Computed values

tetragonal CoMn3Te4 in I-42m / r²SCAN+rVV10 / largest atomic moment: 4.22 μB / magnetisation: 0.10 T
trigonal NiFe2SnS6 in P-3m1 / r2SCAN / largest atomic moment: 3.33 μB / magnetisation: 0.00 T / lead of parallel spins over the best other order: -184 meV per magnetic atom
CsCuMo2O8 in P-3m1 / r2SCAN (remark: the magnetic order is undecided) / largest atomic moment: 1.11 μB / magnetisation: 0.10 T / lead of parallel spins over the best other order: 0.0 meV per magnetic atom
tetragonal UPdSb2 in P4/nmm / r2SCAN / largest atomic moment: 2.47 μB / magnetisation: 0.00 T / size of the spin polarisation at Fermi level: 0.0 % / lead of parallel spins over the best other order: -49 meV per magnetic atom
trigonal CdV2SBr4 in P-3m1 / r²SCAN+rVV10 / largest atomic moment: 2.41 μB / magnetisation: 0.00 T / lead of parallel spins over the best other order: -165.3 meV per magnetic atom
orthorhombic NiMnSb2O8 in Imm2 / r²SCAN+U / largest atomic moment: 2.75 μB / magnetisation: 0.45 T / lead of parallel spins over the best other order: 2.4 meV per magnetic atom
orthorhombic Mn3Cr2S8 in Imm2 / r²SCAN+rVV10 / largest atomic moment: 3.94 μB / magnetisation: 0.34 T / size of the spin polarisation at Fermi level: 6 % / lead of parallel spins over the best other order: -11 meV per magnetic atom
monoclinic europium orthoniobate in P2/c / r2SCAN (remark: the magnetic order is undecided) / largest atomic moment: 5.98 μB / magnetisation: 0.00 T / lead of parallel spins over the best other order: 0.0 meV per magnetic atom
orthorhombic BaFeTeO6 in C222_1 / r²SCAN+U (remark: the magnetic order is undecided) / largest atomic moment: 3.41 μB / magnetisation: 0.35 T / lead of parallel spins over the best other order: 0.0 meV per magnetic atom
monoclinic CrAs2O7 in C2/c / r²SCAN+U (remark: the magnetic order is undecided) / largest atomic moment: 1.73 μB / magnetisation: 0.18 T / lead of parallel spins over the best other order: 0.0 meV per magnetic atom
orthorhombic CaMnGe in Amm2 / r2SCAN (remark: the magnetic order is undecided) / largest atomic moment: 3.89 μB / magnetisation: 0.22 T / size of the spin polarisation at Fermi level: 2 % / lead of parallel spins over the best other order: -185 meV per magnetic atom [lab value: CaMnGe (P4/nmm): ordered moment = 3.34 μB (powder, for Mn, neutron diffraction)]
monoclinic Li4NiWO6 in C2 / r2SCAN (remark: the magnetic order is undecided) / largest atomic moment: 1.62 μB / magnetisation: 0.00 T / lead of parallel spins over the best other order: 0.0 meV per magnetic atom
tetragonal CaMnRuSi2 in P4/nmm / r2SCAN / largest atomic moment: 3.57 μB / magnetisation: 0.00 T / size of the spin polarisation at Fermi level: 0.0 % / lead of parallel spins over the best other order: -183 meV per magnetic atom
Mn2O(PO4) in C2/c / r²SCAN+U / largest atomic moment: 4.22 μB / magnetisation: 0.00 T / lead of parallel spins over the best other order: -32 meV per magnetic atom
monoclinic LuSc3Mn4Si4 in Pm / r2SCAN / largest atomic moment: 3.44 μB / magnetisation: 0.00 T / size of the spin polarisation at Fermi level: 0.0 % / lead of parallel spins over the best other order: -126 meV per magnetic atom
monoclinic Na2Ba2Ir2O9 in C2/c / r2SCAN / largest atomic moment: 0.96 μB / magnetisation: 0.00 T / lead of parallel spins over the best other order: -134 meV per magnetic atom
trigonal RbAg2FeV2O8 in P-3 / r²SCAN+U / largest atomic moment: 4.03 μB / magnetisation: 0.00 T / lead of parallel spins over the best other order: -1 meV per magnetic atom [lab value: ordered moment = 3.3 μB (for Fe, 1.5 K, neutron powder diffraction)]
orthorhombic CoReO4 in Cmmm / r²SCAN+U+rVV10 / largest atomic moment: 2.58 μB / magnetisation: 0.00 T / lead of parallel spins over the best other order: -33 meV per magnetic atom
monoclinic NaCuGe2O6 in Cm / r²SCAN+rVV10 (remark: the magnetic order is undecided) / largest atomic moment: 1.00 μB / magnetisation: 0.20 T / lead of parallel spins over the best other order: -0.1 meV per magnetic atom
rhombohedral Ca4Mn2RuO9 in R3 / r²SCAN+U / largest atomic moment: 4.09 μB / magnetisation: 0.00 T / lead of parallel spins over the best other order: -64 meV per magnetic atom
cubic La3Cu4ThO12 in Im-3 / r2SCAN / largest atomic moment: 0.56 μB / magnetisation: 0.00 T / size of the spin polarisation at Fermi level: 0.0 % / lead of parallel spins over the best other order: -37 meV per magnetic atom
tetragonal UNiGa5 in P4/mmm / r2SCAN / largest atomic moment: 2.15 μB / magnetisation: 0.00 T / size of the spin polarisation at Fermi level: 0.0 % / lead of parallel spins over the best other order: -117 meV per magnetic atom
pyrochlore iron trifluoride / PBE / largest atomic moment: 3.85 μB / magnetisation: 0.00 T / lead of parallel spins over the best other order: -168 meV per magnetic atom [lab value: ordered moment = 3.32 μB (pyrochlore, for Fe, neutron diffraction); FeF3 (R-3c): saturation magnetisation = 0.00402 T (300 K, weak ferromagnetic moment)]
monoclinic NiCoF6 in C2/c / r²SCAN+U / largest atomic moment: 1.69 μB / magnetisation: 0.37 T / lead of parallel spins over the best other order: 15 meV per magnetic atom